Computed values

crystal, symmetry, case, measured, theory, result
CuNCO, Cm, "+3.6% uniaxial strain along [010], other dimensions held", -, DFT (r2SCAN), mean nearest-neighbour distance 1.371 angstrom; shortest O–neighbor distance in the first coordination shell 1.176 angstrom; maximum distance from O to its first-shell neighbors 1.194 angstrom
AsLaSbY, R3m, -, -, PET-OMAD-S (machine-learned potential), C44 52.13 GPa; νH 0.283; longitudinal wave velocity of the polycrystalline aggregate 4.122 km s⁻¹; transverse acoustic velocity vT in polycrystalline form 2.266 km s⁻¹; Debye temperature ΘD from the average sound velocity 245.5 K
MgAgAs-type ErNiSb, -, -1% biaxial strain in the (110) plane, unstrained ErNiSb (F-43m): volume 20.55 Å³/atom (diffraction), MACE-MPA-0 (machine-learned potential), V/N 20.8 Å3/atom
Hg₃Pb₂SeTe₄, Immm, -, -, PET-OMat-S (machine-learned potential), V/N 30.8 Å3/atom